When N replacing C (N_{C}) in HfC [I4/mmm] (+0.5% (001) epitaxial strain, dopant fraction 1/16) is calculated with PBEsol (remark: doubtful), the ΔE_sub is -2.39 eV.
We ran PBE on CuZnAl4 [I422] and found that its density of states within about 0.4 eV of the Fermi energy is 0.274 states/eV per atom.
We ran PET-OMAD-S (machine-learned potential) on the (10-10) face of LiGaS2 [P-3m1] (slab thickness = 9.2 Å) and found that its γ_surf is 0.45 J m-2.
When Ta replacing Sn (Ta_{Sn}) (site 2 of 2) in Sn3GeO8 [Immm] (substituted fraction x = 1/6) is calculated with PBE, the a is 6.346 angstrom, the b lattice parameter is 6.733 angstrom, the unit-cell edge length c is 6.753 angstrom, the average distance from the dopant site to its 6 nearest neighbors is 2.014 angstrom and the per-atom volume change ΔV/V0 is 1.034 %.
When the (11-20) face of CoRu [R-3m] (slab thickness = 6.4 Å) is calculated with PBEsol, the WF is 4.62 eV.
When a sheet of WS3 [P4/ncc] (2 layers) is calculated with SCAN, the E_vac − E_CBM is 4.84 eV.
We ran PBE on the (001) face of TiO2 [Pnma] (slab thickness = 9.0 Å) (remark: doubtful: it includes the strain energy of another functional's geometry) and found that its γ_surf is 0.64 J m-2. Measurements on TiO2 (rutile, P42/mnm) find a mean surface energy of 2.2 J/m² (anhydrous surface).
When the (010) face of Hf2ZrC3 [Immm] (slab thickness = 4.6 Å) is calculated with PBEsol (remark: doubtful), the WF is 3.09 eV.
We ran GLLB-SC on a 2D sheet of tungstenite (WS2) [P6_3/mmc] (N = 2 layers) and found that its calculated minimum direct energy gap is 2.384 eV. Experiment gives WS2 (P63/mmc) a smallest direct gap of 1.97 eV (roughly, as the A exciton's energy, at an unstated temperature, by spectroscopic ellipsometry, on exfoliated multilayer flakes).
We ran PBE on the (11-20) surface of Al5P3Sb2 [R3m] (8.2 Å film) and found that its γ_surf is 0.56 J m-2.
When N replacing O (N_{O}) (site 2 of 3) in Ta2O5 [Cmmm] (dopant: N, 10%) is calculated with PBE, the a is 3.905 angstrom, the b lattice parameter is 13.15 angstrom, the unit-cell edge length c is 3.900 angstrom, the average distance from the dopant site to its 3 nearest neighbors is 2.097 angstrom and the per-atom volume change ΔV/V0 is 1.174 %.
We ran MS2 on tetragonal BaO2 [I4/mmm] and found that its calculated minimum direct energy gap is 2.660 eV.
When a neutral Mn vacancy (V_{Mn}) in a sheet of H2MnO2 (relative to the pure elements, supercell of 35 atoms) is calculated with RPBE (remark: not the ground state), the E_f is 0.94 eV.
When W substituting for Ti in BeTiNi2 [P4/mmm] (25% W) is calculated with PBE, the density of states within about 0.4 eV of the Fermi energy is 0.612 states/eV per atom.
When ScAlAs2 [R-3m] is calculated with MACE-MPA-0 (machine-learned potential), the formation energy from the elements is -0.69 eV atom⁻¹.
We ran PBEsol on Sr substituting for Na (site 1 of 2) in Na3PaF8 [I4/mmm] (1 in 6) and found that its calculated largest spacing between adjacent energy levels near the Fermi level is 5.001 eV and its calculated energy of the lowest unoccupied state relative to the highest occupied state is 0.000 eV.
When a (11-20) film of TiTaC (about 9 Å thick, with V for the outermost Ta) is calculated with PBE, the density of states within about 0.2 eV of the Fermi energy is 0.813 states/eV per atom.
We ran vdW-DF-C09 on a neutral Ge vacancy (V_{Ge}) in antifluorite Mg2Ge (24-site supercell) (remark: doubtful: a missing or small moment may come from starting with too little spin, or none) and found that its net spin magnetisation per cell is 0.000 μ_B and its maximum spin magnetic moment on a single atom is 0.000 μ_B.
When a neutral interstitial H atom (H_{i}) in NaAg2 [Fd-3m] (24-atom cell, Ag-rich growth conditions) is calculated with PET-OMat-S (machine-learned potential), the E_f is 0.56 eV.
We ran LAK on CsInO2 [P6_3/mmc] (remark: doubtful: it includes the strain energy of another functional's geometry) and found that its formation energy from the elements is -1.74 eV atom⁻¹.
When the (0001) face of hexagonal VSi2 (slab thickness = 10.5 Å) is calculated with LDA, the net magnetic moment μ is 0.08 Bohr magnetons per atom.
When Se substituting for I (next to 6 Na) in KNa3I4 [Pm-3m] (1 in 16) is calculated with HSE06+D3(BJ), the net spin magnetisation per cell is 1 μ_B and the maximum spin magnetic moment on a single atom is 0.498 μ_B.
When the (001) face of HfWO4 [P2_1/c] (slab thickness = 5.1 Å) is calculated with LDA, the E_vac − E_CBM is 3.84 eV.
We ran PBE+D3(BJ) on Ta2PdSe6 [C2/m] and found that its average spacing between neighboring layers is 6.048 angstrom.
When a neutral Ti vacancy (V_{Ti}) (next to 3 C and 3 N) in Ti3CN2 [P-3m1] (relative to the pure elements, supercell of 24 atoms) is calculated with r2SCAN, the E_f is 5.31 eV.
When InGaAl4N6 [Cm] is calculated with PBE, the a is 11.83 angstrom, the b lattice parameter is 3.206 angstrom, the unit-cell edge length c is 7.613 angstrom and the conventional unit cell angle β is 104.7 °.
When a neutral Be vacancy (V_{Be}) (4-fold site) in CaBe2Ge2 [P4/nmm] (relative to the pure elements, supercell of 30 atoms) is calculated with MACE-MPA-0 (machine-learned potential), the E_f is 0.67 eV.
We ran r2SCAN on a neutral interstitial B atom (B_{i}) in Ba3N [P-31m] (24-site supercell) and found that its largest displacement magnitude among host-lattice atoms is 1.148 angstrom.
We ran PBEsol on the (100) face of GaAl2N3 [Cmc2_1] (slab thickness = 9.4 Å) and found that its ionization potential (IP) is 5.92 eV.
We ran r2SCAN on a neutral Zr-on-Pb antisite in Hf2ZrMoPb2 [C2/m] (36-atom cell) and found that its density of states within about 0.4 eV of the Fermi energy is 0.649 states/eV per atom.
When Ta substituting for Ti (next to 4 Ge, 2 Si and 6 Ti) in TiVSiGe [Pmm2] (1 in 8) is calculated with r2SCAN, the density of states within about 0.4 eV of the Fermi energy is 0.587 states/eV per atom.
We ran PBE on a neutral Nb vacancy (V_{Nb}) (site 1 of 4) in TiNb2AlC2 [P3m1] (48-site supercell) and found that its density of states within about 0.4 eV of the Fermi energy is 0.355 states/eV per atom.